Calculated properties

Calculations on PbNb2CF2 (#164) (wavelength: 633, thickness: 10) with DFT (PBEsol) yield a plasma energy (minimum over polarisation directions) of 0.14 eV, a width of the transparency window above the lowest plasmon of 0.00 eV, a R at 633 nm of 64 %, a plasmonic quality factor −ε1/ε2 at 633 nm of 0.51, a L* value of 80 and a CIELAB a* of 4.
Calculations on NbO2(ClO2) (#5) with r2SCAN+rVV10 yield a minimum optical vibrational frequency of -43 cm⁻¹ and a maximum phonon frequency ω_max at Γ (with NAC) of 893 cm⁻¹.
With PBEsol, quasi-harmonic to first order, we obtain for BeSi2As2 (I41/amd) a mean linear thermal expansivity at 300 K calculated with the PBEsol functional of 3.8 10⁻⁶/K, an average linear thermal expansion coefficient from 300 to 1000 K calculated with PBEsol of 5.1 10⁻⁶/K, a Grüneisen γ (PBEsol, 300 K) of 0.54, an a-axis thermal expansion coefficient at 300 K (PBEsol) of 3.5 10⁻⁶/K, a CTE along b at 300 K (PBEsol) of 3.5 10⁻⁶/K and a c-axis coefficient of thermal expansion αc at 300 K calculated with PBEsol of 4.4 10⁻⁶/K.
With hybrid DFT (HSE06), we obtain for wurtsalt ZnZrN2 (P3m1) a calculated smallest valence-to-conduction band separation at the same k-point of 3.94 eV.
Calculations on alpha-lithium oxide with a calculation of effective masses (r2SCAN on HSE06's structure, without spin-orbit coupling) yield a r2SCAN-calculated average mh* of 2.18 m_0, an electron DOS mass of 1.12 m_0, an electron effective mass in the lightest direction of 0.52 m_0, an electron effective mass in the heaviest direction of 0.52 m_0, an energy separation to the next conduction band at the CBM of 5.00 eV and a hole DOS mass of 7.13 m_0.
Calculations on ZnBe2Cl6 (Ccce) with r2SCAN+rVV10 yield a minimum optical vibrational frequency of 40 cm⁻¹, a maximum phonon frequency ω_max at Γ (with NAC) of 655 cm⁻¹, a total width of the hyperbolic bands of 211 cm⁻¹ and a wavenumber of the lowest infrared-active vibration of 93 cm⁻¹.
With DFT (PBEsol), we obtain for BiTe2 (#164) a volume of 32.5 Å3/atom.
Calculations on ThSnSe (#129) with DFT (r2SCAN) yield a line resistivity at 8 nm linewidth and 300 K (square cross-section, r2SCAN) of 33.6 μΩ cm.
Calculations on CsMgSb (#194) with r2SCAN+rVV10 yield a lowest zone-centre optical mode frequency of 42 cm⁻¹ and a maximum phonon frequency ω_max at Γ (with NAC) of 294 cm⁻¹.
Calculations on dicesium trisulfide (#36) with DFT (r2SCAN) yield a high-frequency dielectric constant of 3.70.
Calculations on niobium nitride (#166) with DFT (PBEsol) yield a mass density of 8.47 g/cm3 and a density of states at the Fermi energy of 0.48 per eV per atom. In experiments on NbN (δ, cubic, Fm-3m), the density is 8.3 g/cm³.
With r2SCAN+rVV10, we obtain for rubidium arsenate (#62) a lowest zone-centre optical mode frequency of 42 cm⁻¹ and a maximum phonon frequency ω_max at Γ (with NAC) of 839 cm⁻¹.
Calculations on Mg7Mo5Rh8 (#123) with DFT (r2SCAN) yield a total magnetic moment per atom of 0.00 Bohr magnetons per atom.
Calculations on V3ReOs (#160) with DFT (r2SCAN) yield a mass density of 12.98 g/cm3, an atomization energy per atom of 6.34 eV per atom and a density of states at the Fermi energy of 0.576 per eV per atom.
With DFT (r2SCAN), we obtain for gamma-Na2BeF4 (Pnma) a volume of 12.3 Å3/atom. Experiment gives it a volume of 12.49 Å³/atom (diffraction).
Calculations on ScNbN2 (P63/mmc) with DFT (r2SCAN) yield a volume of 10.8 Å3/atom.
Calculations on HfMoSi (#189) with DFT (r2SCAN) yield a mass density of 10.18 g/cm3, an atomization energy per atom of 6.21 eV per atom and a density of states at the Fermi energy of 0.792 per eV per atom.
With DFT (r2SCAN), we obtain for LiPdH2 (#166) a phonon-limited resistivity at 300 K along the most conductive direction (r2SCAN) of 2.20 μΩ cm, a maximum-to-minimum directional resistivity ratio from the r²SCAN functional of 19.67, a phonon contribution to the resistivity at 77 K (Ziman formula, r2SCAN meta-GGA) of 0.46 μΩ cm, a r2SCAN phonon-limited TCR at 300 K of 0.423 % per K, a Drude relaxation time at 300 K (r2SCAN) of 65.5 fs and a plasma energy ħω_p (r2SCAN) of 4.81 eV.
Calculations on L12 Mn3Pt (Pm-3m) with DFT (PBE) yield a total magnetic moment per atom of 0.36 Bohr magnetons per atom.
Calculations on Na2AgAs (#63) with DFT (r2SCAN) yield a high-frequency dielectric constant of 9.65.
With DFT (r2SCAN), we obtain for Rb3MoO3F3 (#146) an E_f of -2.66 eV per atom.
Calculations on NaCu2NbS4 (#111) with DFT (r2SCAN) yield an electronic contribution to the dielectric constant from r2SCAN of 4.81.
With DFT (r2SCAN), we obtain for LaNiPH2 (P63/mmc) a mass density of 6.20 g/cm3, an E_hull (compound itself excluded from the hull) of -41 meV atom⁻¹, an atomization energy per atom of 4.21 eV per atom and a density of states at the Fermi energy of 0.16 per eV per atom.
Calculations on CuAs (#194) with isotropic Eliashberg theory in PBEsol yield a superconducting critical temperature Tc from the isotropic Eliashberg equations of 3.5 K.
Calculations on NaRuAlH6 (F-43m) with DFT (r2SCAN) yield a volume of 7.7 Å3/atom.
Calculations on ZrRh (#63) with DFT (r2SCAN) yield a total magnetic moment per atom of 0.00 Bohr magnetons per atom.
Calculations on Pd5InAs (P4/mmm) with DFT (PBEsol) yield a phonon contribution to the resistivity at T = 300 K along the best-conducting axis of 8.42 μΩ cm, a ρ_max/ρ_min over crystal directions of 1.69, an electron-phonon resistivity at 77 K in the Ziman approximation of 2.09 μΩ cm, a relative temperature coefficient of the electron-phonon resistivity, d(ln ρ)/dT, at 300 K of 0.353 % per K, a τ_Drude(300 K) of 40.4 fs and a plasma frequency (PBEsol) of 3.24 eV.
With r2SCAN+rVV10, we obtain for silver iodide (#186) an E_f of -0.27 eV per atom. As measured, AgI (phase not stated) has a formation enthalpy of -62.3 kJ/mol (298 K).
Calculations on BaIn2Po4 (#97) with r2SCAN+rVV10 yield an E_f of -0.75 eV per atom.
With r2SCAN+rVV10, we obtain for Na2GeSe3 (#36) an indirect exciton binding energy including ionic screening of 0.1314 eV, a lowest exciton binding energy including phonon screening of 0.1314 eV, a radius of the lowest-energy exciton including ionic screening of 8.7 angstrom, an energy below which phonons contribute 90% of the ionic screening of 40 meV, a fraction of the lowest exciton's binding energy lost to lattice screening of 34 % and a ratio of direct exciton binding energy to highest polar phonon energy of 2.74.
With r2SCAN+D4, we obtain for GeAsTe4I3 (P3m1) a minimum energy spacing between the highest and second-highest valence bands near the band edge of 0.32 eV, an effective hole mass mh* along the direction of smallest mass of 1.40 m_0, a hole effective mass in the heaviest direction of 40.46 m_0, a VB1–VB2 splitting at the VBM of 0.35 eV and a mean in-plane effective mass of electrons me* of 0.26 m_0.
Calculations on LaIrSn (P-62m) (element: Ir) with DFT (r2SCAN) yield a mean Ir 4f7/2 core-level shift due to screening of 0.24 eV.